Computed values

* WMoN2 (P-3m1), at 8 GPa: AM05 DOS within ~0.2 eV of EF 0.417 states/eV per atom, mean magnitude of the group velocity on the Fermi surface 7.734 10⁵ m/s
* Al2As3Ga2P (No. 160): GGA-PBEsol E_f -0.40 eV/atom
* Cd4HgS2Te3 (No. 8): rSCAN (remark: doubtful: it includes the strain energy of another functional's geometry) E_f -0.53 eV/atom
* F4MgSr (No. 129): vdW-DF-cx electron effective mass 0.53 mₑ
* Ga3ScAl2N6 (P31m): SCAN electron effective mass 0.24 mₑ
* MnBr2 (C2/m), +1.6% biaxial strain in the (001) plane: r2SCAN+rVV10 volume 27.1 Å3/atom
* Ca3Y3Sn2 (Pmmm), on the lattice of Ca3La3Sn2: GGA-PBEsol mean distance to the closest neighbouring atom 3.471 angstrom, mean bond length between the Y site and its 12 nearest neighbours 3.501 angstrom
* CaO9Pb2Sn3 (No. 99): GGA-PBEsol electron effective mass 0.25 mₑ
* Co2FeNi (No. 65), -0.5% biaxial strain in the (001) plane: MACE-MPA-0 (machine-learned potential) E_strained − E_unstrained 0.569 meV/atom, mean in-plane stress σ∥ (positive = tensile) -1.643 GPa
* B2C2Mg (No. 164): revPBE volume 7.6 Å3/atom
* RbCdF3 (Pm-3m), -1.5% biaxial strain in the (110) plane: RPBE electron effective mass 0.45 mₑ
* GeSiCSn (Pmn21), +3% uniaxial strain along [100]: SevenNet-l3i5 (machine-learned potential) volume 17.6 Å3/atom
* Mo2S3Se (No. 8): vdW-DF-cx volume 18.2 Å3/atom
* CuAlC2O6 (R-3), +1.5% biaxial strain in the (0001) plane: MACE-MPA-0 (machine-learned potential) E_strained − E_unstrained 3.443 meV/atom, mean in-plane stress σ∥ (positive = tensile) 3.722 GPa
* rock-salt NY: HSE06 hybrid DFT calculated minimum direct band gap 1.581 eV [experiment: smallest direct gap 1.45 eV (powder, optical absorption edge)]
* N3Nb2Ti (No. 139): GGA-PBEsol min. optical phonon freq. at Γ (imag. as negative) 124.8 cm-1
* AlN2Sc (No. 8), -1% biaxial strain in the (010) plane: r2SCAN meta-GGA harmonic average of the effective mass of holes over crystal directions 2.711 mₑ
* HgMnSSe (Cm), +3% biaxial strain in the (001) plane: DFT-LDA net magnetization 0.00 μB/atom
* Cu2PbPAs (P4mm): GGA-PBE DOS within ~0.2 eV of EF 0.369 states/eV per atom
* AuInS (No. 28): rVV10 volume 27.6 Å3/atom
* alpha-PbO2-type O2Ti, at 6 GPa: B3LYP calculated electronic band gap 4.56 eV [experiment: O2Ti (Pbcn): optical gap 3.18 eV (nanostructure, roughly, taken as an indirect gap, at an unstated temperature, by EELS and diffuse reflectance, on a nanocrystalline powder)]
* Ba2O6TaTi (No. 123), -1% biaxial strain in the (001) plane: GGA-PBE DOS within ~0.2 eV of EF 0.230 states/eV per atom, E_strained − E_unstrained 3.110 meV/atom, mean in-plane stress σ∥ (positive = tensile) -3.711 GPa
* BrF5Li6 (No. 10), at 4 GPa: DFT-LDA electron effective mass 0.78 mₑ
* YAlO3 (R-3c), +2.25% biaxial strain in the (0001) plane, other dimensions held: r2SCAN meta-GGA (remark: without LO-TO splitting) highest optical phonon frequency at Γ 730 cm-1